Simulation summary

Formula	Symmetry	Case	Method	Remark	Result	experiment
rock-salt indium monoselenide(110)	-	thickness t = 4.2 Å	DFT-r2SCAN	-	WF 5.09 eV	InSe (R3m): work function 4.5 eV ((001) face, XPS secondary-electron cutoff)
Ga2Al2N3P	P3m1	neutral Ga-on-Al antisite (next to 1 N), 32-atom cell	DFT-PBEsol	-	average DOS within approximately ±0.4 eV of the Fermi level 0.061 states/eV per atom	-
Ti<sub>2</sub>MoSi<sub>6</sub>	C222	-	DFT-PBE	-	cell parameter a 4.706 angstrom; b 8.178 angstrom; c-axis lattice parameter 6.531 angstrom; crystal density 4.759 g/cm³; average distance from each atom to its closest neighbor 2.554 angstrom; separation of the closest pair of atoms 2.543 angstrom	-
gold (Au)	-	(001) surface plane, thickness t = 16.3 Å	DFT-PBEsol	-	calculated band gap 0.00 eV	bulk Au (Fm-3m): band gap 0 eV (a metal, no gap)
wurtzite InN	P63mc	(11-20) surface, 3.6 Å film	DFT-PBE	-	surface energy σ 1.05 J/m²	-
Au4Ag	Immm	(001) surface, 7.4 Å film	DFT-PBE	-	WF 4.99 eV	-
Cu	Fm-3m	(110) surface, 5.0 Å film	DFT (LDA)	-	surface energy σ 2.09 J/m²	Cu (Fm-3m): mean surface energy 1.67 J/m²
AgCu<sub>3</sub>O<sub>2</sub>	Cmce	-	MACE-MPA-0+D3(BJ) (machine-learned potential)	-	E<sub>f</sub> -0.35 eV/atom	-
GaAlN<sub>2</sub>	P3m1	neutral Al-on-Ga antisite (Al<sub>Ga</sub>), biaxially strained by +0.5% in the (0001) plane, supercell of 36 atoms, pure-element chemical potentials	LAK	doubtful: it includes the strain energy of another functional's geometry	formation energy E<sub>f</sub> -1.91 eV	-
Sc<sub>2</sub>InN<sub>3</sub>	C2/m	C substitutional on N (C<sub>N</sub>) (site 4 of 4), with 16.7% carbon	RPBE	-	calculated largest eigenvalue gap in the neighborhood of the Fermi level 0.240 eV; calculated energy of the lowest unoccupied state relative to the highest occupied state 0.000 eV	-
hafnium titanate (HfTiO<sub>4</sub>)	Cm	Pd substitutional on Ti (Pd<sub>Ti</sub>) (6-fold site), 1/8 substitution	DFT-PBEsol	doubtful: it includes the strain energy of another functional's geometry	substitutional energy 9.06 eV	-
MgPb(100)	C2/m	thickness t = 5.5 Å	DFT-PBEsol	-	surface energy σ 0.46 J/m²	-
diamond cubic Si	Fd-3m	(111) surface, 9.4 Å film, hydrogen-capped	DFT-PBEsol	-	electron affinity 3.78 eV	-
Al5PAs4	R3m	S substituting for P, 1 in 4	DFT-PBE	-	cell parameter a 4.031 angstrom; c-axis lattice parameter 48.97 angstrom; ⟨d⟩ from the doped site to its 4 NNs 2.485 angstrom; change in average atomic volume -0.130 %	-
Al<sub>4</sub>AsPSb<sub>2</sub>	Cm	-	HSE06@PBE	-	calculated band gap 1.59 eV	-
Hg<sub>4</sub>ZnTe<sub>5</sub>(11-20)	R3m	thickness t = 6.8 Å	DFT-r2SCAN	-	IP 5.17 eV	-
TiTaNbC<sub>3</sub>	P3m1	-	PET-MAD-S 1.6 (machine-learned potential)	-	lowest optical phonon frequency at Γ (imaginary shown as negative) 103.4 cm-1	-
FeCoTi<sub>2</sub>	Fm-3m	-	DFT-r2SCAN	doubtful	V/N 13.2 A^3/atom	-
CeZr<sub>3</sub>O<sub>8</sub>	Pm-3m	-	DFT-PBEsol	doubtful	electron effective mass 8.74 m_e	-
HgZnSeTe(11-20)	R3m	thickness t = 6.6 Å	DFT-PBE	-	surface energy σ 0.12 J/m²	-
ZnCdO<sub>2</sub>	P4/mmm	-	PBE+D4	doubtful: the cell and its end members may not have kept one structure	ΔE<sub>mix</sub> vs. Fm-3m CdO and Fm-3m ZnO 106.5 meV/atom	-
Sc<sub>4</sub>AlInN<sub>6</sub>	Pmmn	-	PET-MAD-S 1.6 (machine-learned potential)	-	E<sub>f</sub> -1.65 eV/atom	-
NaLiTaNbO6	R3	-	DFT (LDA)	doubtful: it includes the strain energy of another functional's geometry	ΔE<sub>mix</sub> vs. R3 NaLiNb<sub>2</sub>O<sub>6</sub> and R3 NaLiTa<sub>2</sub>O<sub>6</sub> 1.546 meV/atom	-
Hf<sub>3</sub>Sb<sub>2</sub>S<sub>3</sub>(10-10)	P-62m	thickness t = 6.2 Å	vdW-DF-cx	-	WF 3.38 eV	-